We ran PBE+D3(BJ) on WSnS4 in Pmma (-0.5% uniaxial strain along [010]) and found that its E(ε) − E(0) is 0.188 meV per atom and its uniaxial stress (+ tensile, − compressive) is -0.715 GPa.
We ran LDA on CoNiSi2P2 in R3m, #160 and found that its calculated band gap E_g is 0.00 eV.
We ran r2SCAN+D3(BJ) on cesium dihydrogen phosphate in P21/m, #11 and found that its calculated minimum direct energy gap is 6.079 eV.
When Zr3Ge3N8 in R3, #146 (under biaxial strain of +2.4% in the (0001) plane) is calculated with HSE06@PBE, the calculated minimum direct energy gap is 2.179 eV.
We ran PET-MAD-S 1.6+D3(BJ) (machine-learned potential) on BiSbSeTe2 in C2/m (-3% biaxial strain in the (100) plane) and found that its E(ε) − E(0) is 11.09 meV per atom and its mean in-plane stress (negative in compression) is -1.912 GPa.
We ran PBEsol on CoCuAl2 in P4/mmm, #123 (at p = 4 GPa) and found that its DOS near E_F (about ±0.2 eV) is 0.479 states/eV per atom, its average v_F is 4.668 10⁵ m/s, its DOS spin polarization near E_F is 3.54 % and its largest local spin magnetic moment μ_spin is 0.284 μB.
We ran revPBE on body-centered cubic magnesium and found that its volume per atom is 23.3 A^3/atom. Experimentally, Mg (P63/mmc) has a volume of 23.79 Å³/atom (diffraction).
We ran LDA on La3ScGe3 in P-6m2, #187 (at p = 1.5 GPa) and found that its volumetric strain is -2.296 %.
When chalcopyrite beryllium silicon nitride (-1.2% axial strain in the [001] direction) is calculated with PBEsol, the volume per atom is 8.3 A^3/atom. Measurements on unstrained BeSiN2 (Pna21) find a volume of 8.36 Å³/atom (diffraction).
We ran PBE on LiCr2InF8 in I422 (-1.2% biaxial strain in the (001) plane) and found that its a is 5.231 angstrom, its lattice constant c is 10.49 angstrom, its mass per unit volume is 4.370 g cm⁻³, its mean nearest-neighbour distance is 2.031 angstrom, its minimum first-shell distance around In is 2.231 angstrom and its longest center-to-vertex distance in the In coordination polyhedron is 2.231 angstrom.
When WGeSi in I4mm (at 6 GPa) is calculated with LDA, the DOS near E_F (about ±0.2 eV) is 0.146 states/eV per atom.
When Ti5CoSb2 in I4/mcm, #140 is calculated with PBE, the a is 10.48 angstrom, the lattice constant c is 5.067 angstrom, the mass per unit volume is 6.463 g cm⁻³, the mean nearest-neighbour distance is 2.603 angstrom, the minimum first-shell distance around Co is 2.533 angstrom and the longest center-to-vertex distance in the Co coordination polyhedron is 2.567 angstrom.
When Ge3SiO8 in Pmm2 is calculated with r2SCAN, the formation enthalpy is -2.11 eV per atom.
When TiCoNiAl in P4mm, #99 is calculated with SCAN, the formation enthalpy is -0.56 eV per atom.
We ran PBE on L12 CuPt3 in Pm-3m and found that its compression modulus is 224 GPa.
When TiTa2Si6 in C222, #21 is calculated with PBEsol, the longest center-to-vertex distance in the Ta coordination polyhedron is 2.768 angstrom.